First-principles data

Crystal; Space group; Case; expt.; Theory; Remark; Formation enthalpy [eV per atom]
AlPtNiTi; F4̄3m, cubic; -; -; HSE06; -; -0.90
GaIrCr; P3m1, trigonal; -; -; HSE06; -; -0.32
In₂PtCo₂Pd; P3m1, trigonal; -; -; r2SCAN; -; -0.10
TlKI₂; R3̄m, rhombohedral; -; -; r2SCAN; -; -1.35
In₃Cu₄Ag; P3m1, trigonal; -; -; MACE-MPA-0 (machine-learned potential); -; 0.21
Ba2Cu2PBiO; Cm; -; -; SevenNet-0 (machine-learned potential); -; -0.97
NiS₂; P3̄m1, trigonal; -; NiS2 (Pa-3): formation enthalpy = -131.4 kJ/mol (298 K); rev-vdW-DF2; -; -0.41
Fe₂CrCSn; P4/mmm, tetragonal; -; -; HSE06; doubtful: it includes the strain energy of another functional's geometry; 0.30
Pt₁₀TiTa; C2/m, monoclinic; -; -; BEEF-vdW; doubtful: it includes the strain energy of another functional's geometry; -0.54
Nb₃CAs; Cmcm, orthorhombic; -; -; r2SCAN; -; -0.70
CrSrF₄; I4/mcm, tetragonal; spins ferromagnetic; -; r2SCAN; -; -3.51
MgZn7Te8; I-42m; -; -; PET-OMAD-S (machine-learned potential); -; -0.45
Cr3Ru; Cmcm; -; -; MS1; doubtful: it includes the strain energy of another functional's geometry; 0.16
ReRuIr4; P2/m; -; -; PET-OMat-S (machine-learned potential); -; -0.08
Ag5Cu3; P2/m; -; -; MACE-MPA-0 (machine-learned potential); -; 0.07
full-Heusler Co₂MnSi; -; -; formation enthalpy = -169 kJ/mol (at 298 K, by direct synthesis calorimetry); PBEsol; -; -0.49